Lattice constant a: theory against experiment

CaAuP (P63/mmc): calculated: DFT (r2SCAN) 4.262 Å; DFT (PBEsol) 4.23 Å | expt.: 4.245 Å (diffraction)
HfIr3 (Pm-3m): calculated: DFT (r2SCAN) 3.942 Å; DFT (PBEsol) 3.921 Å; DFT (PBE) 3.964 Å | expt.: 3.926 Å (diffraction)
LuOs2Si2 (I4/mmm): calculated: DFT (PBEsol) 4.101 Å; DFT (PBE) 4.156 Å; DFT (r2SCAN) 4.153 Å | expt.: 4.12 Å
cubic LaAlO3: calculated: DFT (PBE) 3.812 Å; DFT (PBEsol) 3.771 Å; DFT-LDA 3.744 Å | expt.: 3.79 Å (E2_1 (perovskite type), listed as cubic, diffraction); 3.81 Å (cubic, high-temperature phase, above 435 C); 3.78 Å (perovskite); 3.792 Å (cubic, cubic cell)
rock-salt ZrS (Fm-3m): calculated: DFT (PBEsol) 5.161 Å; DFT (PBE) 5.228 Å; DFT (r2SCAN) 5.224 Å | expt.: 5.25 Å (cF8)
Mo3Re (Pm-3n): calculated: DFT (PBEsol) 4.966 Å | expt.: 5.018 Å (β-W type, at 22.3 at.% Re)
NdAlSi (I41md): calculated: DFT (PBE) 4.256 Å | expt.: 4.197 Å (single crystal, 100 K, single-crystal neutron diffraction)
Nb3NiS6 (P6322): calculated: DFT (r2SCAN) 5.801 Å | expt.: 5.746 Å (single crystal, 294 K, synchrotron single-crystal X-ray diffraction); 5.758 Å (ordered 2s-NbS2 superstructure, X-ray powder diffraction); 5.768 Å (diffraction)